1. SiGe [P3m1], P substituting for Ge (PGe), substitution level 1/18: GGA-PBEsol length of lattice vector a 3.918 angstrom, cell parameter along the c axis 6.390 angstrom, average bond length at the dopant site (4 nearest neighbors) 2.347 angstrom, relative change in volume per atom -0.831 %
2. Ga2InScN4 [Pm]: GGA-PBEsol length of lattice vector a 5.340 angstrom, b-axis lattice constant 3.335 angstrom, cell parameter along the c axis 5.842 angstrom
3. TiSb2 [I4/mcm], (101) facet, 6.6 Å slab: GGA-PBE computed VBM–CBM gap 0.00 eV
4. hexagonal MgB2, Al substituting for B (AlB), substitution level 1/16: GGA-PBE (remark: doubtful: it includes the strain energy of another functional's geometry) substitution energy 2.57 eV
5. InAl3 [Pm-3m]: TPSS atomic volume 18.6 Å^3/atom
6. Ni2MnSi [Fm-3m], neutral Si vacancy, 32-atom cell: SCAN (remark: doubtful) total spin moment per cell 34.09 Bohr magnetons
7. YKF4 [R-3m]: SevenNet-l3i5 (machine-learned potential) atomic volume 16.6 Å^3/atom [expt.: YKF4 (P32): volume = 16.39 Å³/atom (293 K, diffraction)]
8. SnSi3O8 [C2]: GGA-PBEsol length of lattice vector a 7.219 angstrom, b-axis lattice constant 7.181 angstrom, cell parameter along the c axis 7.238 angstrom
9. HgCd3STeSe2 [Cm]: PET-OMat-S+D3(BJ) (machine-learned potential) isotropic aggregate V_S 1.478 km/s, elastic Debye temperature θ_D 160.7 K
10. In2CaO4 [Fd-3m], neutral native O interstitial (O_i), supercell of 28 atoms: PBE0@PBE computed largest E_g near the Fermi energy 4.196 eV, computed energy separation between the highest filled and lowest empty states 4.196 eV [expt.: undoped In2CaO4 (Pnma): band gap = 3.2 eV (powder, approximate, RuO2-loaded photocatalyst)]
11. In3GaTe4 [P-1], (010) surface, 7.0 Å film: rev-vdW-DF2 workfunction 4.49 eV
12. GeSi3 [P2/m], B substituting for Si (next to 1 Ge and 3 Si), 1 in 24: LDA substitution energy 0.77 eV
13. Ge2SSe [Pm], nanosheet, thickness 1 layer: HSE06@PBE computed VBM–CBM gap 1.75 eV [expt.: bulk Ge2SSe (alloy, Pnma): band gap = 1.28 eV (optical absorption)]
14. Ge3Si5 [Cm], neutral Si vacancy (site 2 of 5), 32-atom cell, Ge-rich: SevenNet-0 (machine-learned potential) E_form 2.08 eV
15. NbTa2Hf2CN4 [Cm]: PET-OMat-S (machine-learned potential) bulk modulus B_0 268 GPa
16. hcp Ru [P63/mmc], (0001) facet, 10.7 Å slab: GGA-PBEsol workfunction 5.26 eV [expt.: work function = 5.52 eV (single crystal, (0001) face, photoemission)]
17. PbCl2-type ThS2, (001) facet, 17.1 Å slab: r2SCAN+D3(BJ) computed VBM–CBM gap 1.70 eV
18. MoSeTe [P-6m2], Nb substituting for Mo (NbMo) (next to 6 Se), substitution level 1/8: rev-vdW-DF2 substitution energy -0.89 eV
19. Ge3Si3N8 [R3]: GGA-PBEsol length of lattice vector a 9.373 angstrom, cell parameter along the c axis 11.51 angstrom
20. In2Sb2S3Te3 [Cm]: PET-OMat-S+D3(BJ) (machine-learned potential) atomic volume 27.1 Å^3/atom
21. vacancy-ordered double perovskite Cs2SnBr6 [Fm-3m], neutral Sn vacancy, 36-atom cell, from the pure elements: GGA-PBEsol (remark: doubtful: the run may have ended in a false, metastable or unconverged electronic or spin state) E_form 6.62 eV
22. ZrGeSi2N4O2 [P1]: MACE-MPA-0 (machine-learned potential) G_Hill 45.20 GPa, Hill-averaged Young's modulus 115.3 GPa, highest zone-center phonon frequency of the computed cell 889.5 cm⁻¹, excess enthalpy over a mechanical mixture of Cm GeSiN2O and Cm ZrSiN2O 57.78 meV atom⁻¹, Poisson's ratio from the Hill-averaged bulk and shear moduli 0.275, longitudinal wave velocity of the polycrystalline aggregate 6.295 km/s
23. GaIn2As3 [Cc], (010) facet, 19.0 Å slab: GGA-PBE VBM depth below vacuum 4.83 eV
24. Mo4S2Se3Te3 [P3m1], neutral missing S atom (VS) (site 2 of 2), 36-atom supercell, elemental reference states: rev-vdW-DF2 E_form 3.57 eV